Compound & Symmetry & System & Method & Remark & Result & experimental value \\
\hline
LaDyO$_3$ (lanthanum dysprosium oxide) & Pnma, No. 62 & - & r²SCAN+rVV10 & - & enthalpy of formation -3.84 eV atom⁻¹ & - \\
KZnAs & P63/mmc & - & Boltzmann equation in the hybrid HSE06 & - & κ$_C$/(κ$_P$ + κ$_C$) at 300 K (phonon BTE, HSE06) 2.01 %; HSE06 Boltzmann-transport lattice thermal conductivity anisotropy (highest/lowest direction) at 300 K 3.34; smallest principal value of the HSE06 BTE lattice thermal conductivity tensor at 300 K 1.32 W/mK; mean relative phonon linewidth at 300 K (BTE, HSE06) 2.22 %; directionally averaged HSE06 κ$_L$ at 300 K 3.39 W/mK & - \\
Al(IO$_3$)$_3$ (aluminium iodate) & P6$_3$, No. 173 & - & r2SCAN & without LO-TO splitting & top zone-centre optical mode 841 cm-1 & - \\
beta-SnS & Cmcm & - & HSE06 & - & computed VBM–CBM gap 0.67 eV & SnS (orthorhombic (GeS-type, Pnma)): band gap = 1.16 eV (single crystal, 20 K, x-polarised optical absorption) \\
LiSrLaF$_6$ & P3, No. 143 & wavelength: 193, thickness: 1000, diameter: 30, bias: 2, gap: HSE06, bands: hse06 & HSE06, with r²SCAN's spin-orbit correction & - & computed band gap energy E$_g$ of the photodiode material 9.58 eV & - \\
Ba$_3$LaAu$_4$ & P4/mmm, No. 123 & - & r2SCAN & - & G-modulus 16 GPa; Young's modulus (Y) 44 GPa & - \\
YCo$_2$B$_2$C & I4/mmm, No. 139 & (112) facet, no spin & PBEsol & - & surface energy 2.10 J/m^2 & - \\
TiNbRe$_2$ & Fm-3m, No. 225 & - & r2SCAN & - & computed VBM–CBM gap 0.00 eV & - \\
Zr3Te2S4 & P3m1 & - & r²SCAN+rVV10 & without scattering by electrons & lattice thermal conductivity along the a axis at 300 K from the Boltzmann transport equation with r2SCAN 11.31 W/mK; BTE-calculated b-direction phonon thermal conductivity κ$_{ph}$ at 300 K in r2SCAN 11.31 W/mK; κ$_L$ along c at 300 K (r2SCAN-BTE) 0.83 W/mK; average lattice thermal conductivity κ$_L$ at 300 K without isotope scattering (Boltzmann transport equation, r2SCAN) 8.00 W/mK; highest directional κ$_L$ at 300 K (r2SCAN+vdW) 11.3 W/mK & - \\
MgMnTe$_2$ & I-42d, No. 122 & - & r2SCAN & - & V/N 32.6 Å³ per atom & - \\
BaBi$_2$O$_4$ & C2/m, No. 12 & - & HSE06 & - & computed E$_g$ (direct) 3.73 eV & - \\
AlSb (aluminium antimonide) & F-43m, No. 216 & - & r²SCAN+rVV10, quasi-harmonic to first order & - & r²SCAN mean coefficient of linear thermal expansion (CLTE) between 300 and 1000 K 4.9 ppm/K; (∂P/∂T)_V at 300 K (r2SCAN) 0.73 MPa/K; average Grüneisen parameter at 300 K (r2SCAN) 0.57; direction-averaged linear expansion coefficient α$_L$(300 K) computed with the r2SCAN functional 4.3 ppm/K; r2SCAN a-axis CTE at 300 K 4.3 ppm/K; axial thermal expansivity along b at T = 300 K from r²SCAN 4.3 ppm/K & Grüneisen parameter = 0.6 (high-temperature value, thermal expansion), linear thermal expansion coefficient = 4.2 10⁻⁶/K (300 K), linear thermal expansion coefficient = 3.7 10⁻⁶/K (zincblende, 300 K) \\
orthorhombic dysprosium orthoaluminate & - & - & r²SCAN with the gap of HSE06, with independent particles & - & extinction coefficient κ of the film at a wavelength of 193 nm 0.00; n$_{film}$(193 nm) 2.20 & - \\
Mn4RuGa5 & P4/mmm & (105) surface & r2SCAN & - & surface energy 1.11 J/m^2 & - \\
Ba$_2$Ru$_7$O$_{18}$ & P-1, No. 2 & - & r2SCAN & - & bulk elastic modulus 134 GPa & - \\
Hg$_3$BeS$_4$ & I-42m, No. 121 & - & rev-vdW-DF2 & - & enthalpy of formation -0.36 eV atom⁻¹ & - \\
AgBiOTe & P4/nmm, No. 129 & - & a fit to the RPA's screening (on r²SCAN's bands) & - & screening parameter μ 1.28 Å⁻¹ & - \\
PbSe$_3$ & P2$_1$/m, No. 11 & - & a photodiode's simulation (drift-diffusion, with HSE06's gap and AMSET on r²SCAN's bands) & - & photodiode 3 dB bandwidth 5.01 GHz; bandwidth × quantum efficiency 5.01 GHz; saturation photocurrent per unit area 645.7 A/cm²; QE (λ = 780 nm) 100 % & - \\
MgHg$_2$Se$_3$ & Imm2, No. 44 & temperature: 900, bands: hse06, carriers: electrons, doping: 19 & r²SCAN's bands fitted to HSE06's (with spin-orbit coupling) & - & HSE06+SOC band gap of the bands used 0.84 eV & - \\
RbZnPO$_4$ (rubidium zinc phosphate) & P2$_1$, No. 4 & - & HSE06 & - & computed E$_g$ (direct) 5.69 eV; computed fundamental gap including spin–orbit effects 5.69 eV & - \\
La$_2$YO$_3$ & P-3m1, No. 164 & - & r2SCAN & - & electrical resistivity of a square nanowire 8 nm wide at 300 K (r2SCAN, with any SOC correction) 62.6 μΩ-cm; τ$_{Drude}$ (300 K, r2SCAN, SOC-corrected where applicable) 4.5 fs; ρ$_{ph}$(77 K) from Ziman's resistivity formula 7.51 μΩ-cm; r2SCAN plasma energy including any spin-orbit correction 4.69 eV; phonon-limited TCR at 300 K (r2SCAN, including any SOC correction) 0.374 % per K; resistivity along the most resistive direction divided by that along the least resistive (r²SCAN, any spin-orbit correction included) 1.03 & - \\
AgZn$_2$InS$_4$ & I-4, No. 82 & carriers: electrons & PBEsol, with HSE06's band energies & - & electron mobility along the highest-mobility axis (full matrix elements) 510 cm²/(V s); μ$_n$ in the basal plane of a hexagonal, trigonal or tetragonal structure 500 cm²/(V s); mobility of electrons along the unique axis c of a uniaxial crystal 480 cm²/(V s); electron weighted mobility μ$_w$ (mobility × DOS mass^(3/2)) 40 cm²/(V s); electron transport lifetime τ$_{tr}$ 56 fs; magnitude of the thermoelectric power α for electron doping of 10¹⁸ cm⁻³ within that model 240 μV/K & - \\
SrPdIn2 & Cmcm & - & isotropic Eliashberg theory in r²SCAN & - & T$_c$ (iso. Eliashberg, r2SCAN, incl. any SOC correction) 0.0 K & - \\
LaSnSbO6 & P312 & - & Boltzmann equation in r²SCAN & - & fraction of the phonon thermal conductivity carried by interband tunneling at 300 K (r2SCAN BTE) 2.16 %; ratio of maximum to minimum directional lattice thermal conductivity at 300 K from the Boltzmann transport equation with the r2SCAN functional 1.48; lowest principal lattice thermal conductivity at 300 K from the phonon Boltzmann equation with r2SCAN force constants 6.38 W/mK; ⟨Γ/ω⟩ (phonon BTE, r2SCAN, 300 K) 1.04 %; orientationally averaged κ$_{lat}$ at 300 K from r2SCAN 8.4 W/mK & - \\